Computed values

PbCdO$_2$F$_2$ [#43] by r²SCAN => volume per atom 13.7 Å3/atom
La$_4$As$_3$Te [#166], non-spin-polarized by r²SCAN => volume per atom 30.9 Å3/atom
Cs$_3$GdCu$_2$S$_4$ [#166] by r²SCAN => volume per atom 27.1 Å3/atom
CaTi$_2$O$_4$ [#63] by r²SCAN => volume per atom 10.7 Å3/atom; vs expt.: volume = 10.87 Å³/atom (diffraction)
CsRbK$_2$Te$_6$ [#6], non-spin-polarized by r²SCAN => volume per atom 40.6 Å3/atom
RbSbS$_2$ [#2] by r2SCAN+rVV10 => volume per atom 29.3 Å3/atom; vs expt.: RbSbS2 (P1): volume = 29.52 Å³/atom (diffraction)
AgNiF$_4$ [#14] by r²SCAN => volume per atom 11.9 Å3/atom
rubidium calcium bromide (RbCaBr$_3$) [#62] by PBE => volume per atom 36.3 Å3/atom
RbNaIn$_2$Te$_4$ [#82] by r2SCAN+rVV10 => volume per atom 38.1 Å3/atom
La$_2$Pd$_9$Al$_8$ [#166] by PBE => volume per atom 17.2 Å3/atom
alpha-BaZr(PO$_4$)$_2$ by HSE06 => volume per atom 15.2 Å3/atom
K$_2$PtS$_2$ [#71] by PBE => volume per atom 25.0 Å3/atom; vs expt.: volume = 23.82 Å³/atom (diffraction)
La$_2$PtCuSb$_4$ [#121], non-spin-polarized by r²SCAN => volume per atom 25.8 Å3/atom
AgGaCl$_5$ [#2] by r2SCAN+rVV10 => volume per atom 28.4 Å3/atom
W2OsB [Pnma] by r²SCAN => volume per atom 12.9 Å3/atom
Hf$_2$ReFe [#225] by r²SCAN => volume per atom 16.9 Å3/atom
Ti$_3$OS [#62], non-spin-polarized by PBE => volume per atom 12.6 Å3/atom
BaCrF$_4$ [#140] by PBE => volume per atom 17.5 Å3/atom
Ti$_2$W$_3$SiC$_4$ [#187] by PBE => volume per atom 11.3 Å3/atom
LuAuP [P63/mmc] by r²SCAN => volume per atom 19.6 Å3/atom
Li2MnVO4 [Pc] by r2SCAN+U => volume per atom 11.3 Å3/atom
SmReB2 [Pnma] by r²SCAN => volume per atom 13.1 Å3/atom
LiScSi [F-43m] by PBE => volume per atom 20.5 Å3/atom
HfTa$_2$B$_6$ [#12] by PBE => volume per atom 9.4 Å3/atom